Computed values

Calculations on defect pyrochlore AgO3Ta with MACE-MPA-0 (machine-learned potential) yield a heat of formation of -2.1 eV per atom.
Calculations on AlB2-type B2Ta [P6/mmm, no. 191] with DFT (r2SCAN) yield a heat of formation of -0.7 eV per atom. Experimentally, B2Ta (P6/mmm) has a formation enthalpy of -209.2 kJ/mol (hexagonal, 298 K).
With DFT (LDA), we obtain for GaLiO2 [P4/mmm, no. 123] a heat of formation of -2.2 eV per atom.
With PET-MAD-S 1.6 (machine-learned potential), we obtain for B5P4Sb [Imm2, no. 44] a heat of formation of -0.3 eV per atom.
With PET-OMat-S (machine-learned potential), we obtain for Cd5Hg2S7 [R3m] a heat of formation of -0.5 eV per atom.
With DFT-PBEsol, we obtain for AlBN5Sc3 [Cm, no. 8] a heat of formation of -1.4 eV per atom.
With DFT-PBE, we obtain for Zn6AlBi [R-3m] a heat of formation of 0.1 eV per atom.
Calculations on HfZrO4 [P-4m2] with DFT-PBE (remark: doubtful: it includes the strain energy of another functional's geometry) yield a heat of formation of -3.5 eV per atom.
Calculations on ZrSSe [R3m] with DFT-PBE (remark: doubtful: it includes the strain energy of another functional's geometry) yield a heat of formation of -1.3 eV per atom.
Calculations on Ta2Te [P4/nmm, no. 129] with PET-OMAD-S (machine-learned potential) (remark: doubtful: it includes the strain energy of another functional's geometry) yield a heat of formation of -0.2 eV per atom.
Calculations on MoS4V [P-6m2, no. 187] with DFT-PBE (remark: doubtful: it includes the strain energy of another functional's geometry) yield a heat of formation of -0.9 eV per atom.
With r²SCAN+rVV10, we obtain for Al2BeO4 [Pnma, no. 62] (remark: doubtful: it includes the strain energy of another functional's geometry) a heat of formation of -3.3 eV per atom. Experiment gives it a formation enthalpy of -2300.8 kJ/mol (chrysoberyl, 298.15 K).
Calculations on BaO6PbTi2 [Pmm2, no. 25] with DFT-PBE (remark: doubtful: it includes the strain energy of another functional's geometry) yield a heat of formation of -2.7 eV per atom.
Calculations on Hf3Mo3Sn2 [R32, no. 155] with SevenNet-l3i5 (machine-learned potential) yield a heat of formation of -0.2 eV per atom.
Calculations on rock-salt ZnO [Fm-3m] with AM05 yield a heat of formation of -1.4 eV per atom. Experimentally, ZnO (hexagonal, P63mc) has a formation enthalpy of -348 kJ/mol (293 K).
With DFT-PBEsol, we obtain for ordered PbGe0.5Sn0.5 [P3m1, no. 156] a heat of formation of 0.3 eV per atom.
Calculations on ordered InAg2Cl2.5Br0.5 [P3m1, no. 156] with DFT-PBE yield a heat of formation of -0.5 eV per atom.
Calculations on a nanosheet of Bi2Te3 with DFT-PBE yield a heat of formation of -0.2 eV per atom.
Calculations on MgPb6Se7 [R-3m, no. 166] with DFT (r2SCAN) (remark: doubtful: it includes the strain energy of another functional's geometry) yield a heat of formation of -0.8 eV per atom.
Calculations on ordered W0.5Mo0.5N [P63/mmc, no. 194] with DFT (r2SCAN) yield a heat of formation of -0.4 eV per atom.
Calculations on CNTaZr [R3m, no. 160] with PET-MAD-S 1.6 (machine-learned potential) yield a heat of formation of -1.3 eV per atom.
With DFT-PBEsol, we obtain for ordered Ti0.5Zr0.5N [P-6m2, no. 187] a heat of formation of -1.8 eV per atom.
Calculations on ordered VSn0.5Si0.5H [Pmm2, no. 25] with DFT (LDA) (remark: doubtful: it includes the strain energy of another functional's geometry) yield a heat of formation of -0.2 eV per atom.
Calculations on Cu2NiRu [P4/mmm, no. 123] with WC (remark: doubtful: it includes the strain energy of another functional's geometry) yield a heat of formation of 0.3 eV per atom.
Calculations on Ni2Pd4Si3 [Amm2, no. 38] with DFT-PBE (remark: doubtful: it includes the strain energy of another functional's geometry) yield a heat of formation of -0.6 eV per atom.
Calculations on RuPtCu2Al8 [C2] with DFT-PBE yield a heat of formation of -0.4 eV per atom.
With DFT (r2SCAN), we obtain for NiPt [P-6m2, no. 187] a heat of formation of 0.0 eV per atom. Measurements on NiPt (P4/mmm) find a formation enthalpy of -19 kJ/mol (298 K, calorimetry).
With DFT-PBEsol, we obtain for N3Sc2Y [C2/m, no. 12] (remark: doubtful: it includes the strain energy of another functional's geometry) a heat of formation of -2.0 eV per atom.
With PET-OMat-S (machine-learned potential), we obtain for CoSi [P4/mmm, no. 123] a heat of formation of -0.4 eV per atom. As measured, CoSi (P213) has a formation enthalpy of -100.42 kJ/mol.
With DFT (LDA), we obtain for Cl4CuGa [Cmmm, no. 65] (remark: doubtful: it includes the strain energy of another functional's geometry) a heat of formation of -1.0 eV per atom.
With PBE+D4, we obtain for ordered In0.5Ga0.5Se [P63mc, no. 186] a heat of formation of -0.5 eV per atom.
With SevenNet-l3i5 (machine-learned potential), we obtain for Co2Li11 [I-43m, no. 217] (remark: not the ground state) a heat of formation of 0.2 eV per atom.